Computed values

- cubic LaO$_{3}$Ti [Pm$\bar{3}$m], at 4 GPa: MACE-MPA-0 (machine-learned potential) volume 12 Å³/atom [observed: LaO3Ti (Pm-3m) at ambient pressure: volume = 12.05 Å³/atom (diffraction)]
- β-GeTe: WC calculated band gap 0.4 eV [observed: GeTe (amorphous): optical gap = 0.7 eV (298 K, Tauc extrapolation, optical absorption)]
- AlIn$_{2}$NSb$_{2}$ [I$\bar{4}$m2]: DFT (PBEsol) lattice constant a 4.121 Å, lattice constant c 17.96 Å, density 5.598 g/cm³, mean distance to the nearest neighbour 2.450 Å, shortest distance from Al to its first shell of neighbours 2.616 Å, longest distance from Al to its first shell of neighbours 2.616 Å
- barium calcium titanium oxide BaCaTi$_{2}$O$_{6}$ [Fm$\bar{3}$m]: DFT (PBEsol) density 5.089 g/cm³, mean distance to the nearest neighbour 2.122 Å, lattice constant a 7.840 Å, mean distance from the Ca site to its 12 nearest neighbours 2.772 Å
- B$_{2}$LiNaO$_{4}$ [I$\bar{4}$], at 6 GPa: HSE06@PBE calculated band gap 8.9 eV
- WMoSe2Te2 [P-6m2], +1% biaxial strain in the (0001) plane: HSE06@PBE (remark: doubtful: the step to a band edge, which was taken from another method's bands, may not hold here) calculated band gap 0.9 eV
- TaFeAl10 [P312]: PET-OMat-S (machine-learned potential) bulk modulus 111 GPa
- Al$_{2}$AsN [P$\bar{4}$m2]: DFT (PBEsol) formation energy -0.6 eV/atom
- tin tungsten molybdenum selenide Sn$_{2}$WMoSe$_{8}$ [Imm2], uniaxial strain ε = -1.2% along [001]: r2SCAN+rVV10 lattice constant a 3.545 Å, lattice constant b 25.79 Å, lattice constant c 6.052 Å, density 6.897 g/cm³, mean distance to the nearest neighbour 2.625 Å, shortest distance from Mo to its first shell of neighbours 2.588 Å
- indium aluminum phosphide InAlP$_{2}$ [F$\bar{4}$3m]: PET-OMat-S (machine-learned potential) volume 23 Å³/atom
- TiTa2Nb2N5 [R3m], at 8 GPa: PET-OMAD-S (machine-learned potential) volume 10 Å³/atom
- copper germanide Cu$_{5}$Ge$_{2}$ [R$\bar{3}$m], biaxially strained by -2.4% in the (0001) plane: DFT (PBE) density of states within about 0.2 eV of the Fermi level 0.316 states/eV per atom, energy relative to the unstrained cell 11.98 meV/atom, mean in-plane stress, positive in tension -5.516 GPa
- magnesium thallium hydride MgTlH$_{3}$ [Pm$\bar{3}$m], biaxially strained by +2% in the (110) plane: DFT (PBE) lowest optical phonon at the zone centre (negative if imaginary) 47.73 cm⁻¹, mean electronic relative permittivity 6.859
- 4H-SnSe2 [P63mc], -1.5% biaxial strain in the (0001) plane: MACE-MPA-0+D3(BJ) (machine-learned potential) energy relative to the unstrained cell 4.449 meV/atom, mean in-plane stress, positive in tension -1.882 GPa
- vanadium nitride V$_{2}$N [I4$_{1}$/amd]: PET-MAD-S 1.6 (machine-learned potential) (remark: without LO-TO splitting) highest zone-center phonon 724 cm-1
- MnCoNi$_{6}$ intermetallic [P4/mmm], uniaxial strain ε = -3% along [001]: PET-OMat-S (machine-learned potential) volume 11 Å³/atom
- LaYAl2O6 [R32], -3% biaxial strain in the (10-10) plane: DFT (PBEsol) (remark: doubtful: the cells may differ in a second way, such as a distortion that only some of them made, so their differences needn't come from the stated change) calculated smallest direct gap 3.813 eV
- HgSSeZn [R3m]: DFT (PBEsol) volume 24 Å³/atom
- CaZnO2 [P3m1]: DFT (PBE) (remark: doubtful: it includes the strain energy of another functional's geometry) formation energy -2.0 eV/atom
- lead selenide PbSe [Cmcm]: rev-vdW-DF2 volume 29 Å³/atom [observed: PbSe (Fm-3m): volume = 28.67 Å³/atom (298 K, diffraction)]
- GeSi3 [P3m1], +1.6% uniaxial strain along [0001]: GFN1-xTB (tight binding) calculated smallest direct gap 0.729 eV
- tantalum oxide Ta$_{2}$O$_{5}$ [Pmmn]: DFT (PBE) (remark: doubtful: it includes the strain energy of another functional's geometry) energy relative to the Pmm2 structure -47.82 meV/atom
- RbAgCl2 [P4/mmm]: PET-OMat-S (machine-learned potential) shear modulus (Hill average) 8.97 GPa, Young's modulus (Hill average) 23.88 GPa, elastic constant C11 34.17 GPa, elastic constant C12 22.95 GPa, elastic constant C13 12.82 GPa, elastic constant C33 46.87 GPa
- YBaCuFeO5 [P4mm], -1.5% biaxial strain in the (001) plane: DFT (PBEsol) magnetic moment 0.5 μB/atom
- NbS$_{2}$Te$_{2}$Zr [P$\bar{6}$m2]: r2SCAN+rVV10 density of states within about 0.2 eV of the Fermi level 0.823 states/eV per atom
- Rb2KVF6 [Fm-3m]: LAK magnetic moment 0.2 μB/atom
- MoReS$_{2}$Te$_{2}$ [Imm2]: r2SCAN meta-GGA lattice constant a 7.014 Å, lattice constant b 7.348 Å, lattice constant c 10.33 Å, density 7.506 g/cm³, mean distance to the nearest neighbour 2.493 Å, shortest distance from Re to its first shell of neighbours 2.342 Å
- Al2PAs [R3m]: GW (G₀W₀@PBE) calculated band gap 2.1 eV
- Ge$_{2}$N$_{2}$O [Cmc2$_{1}$], biaxially strained by +0.8% in the (001) plane: DFT (PBEsol) (remark: doubtful) mean distance to the nearest neighbour 1.792 Å, shortest distance from Ge to its first shell of neighbours 1.769 Å
- PbGeO2 [P4/nmm]: vdW-DF-cx calculated band gap 1.2 eV
- wurtzite SiGe [P63mc]: GFN1-xTB (tight binding) calculated smallest direct gap 1.043 eV
- TiNb intermetallic [Pmmn]: WC density of states at the Fermi level 1.010 states/eV per atom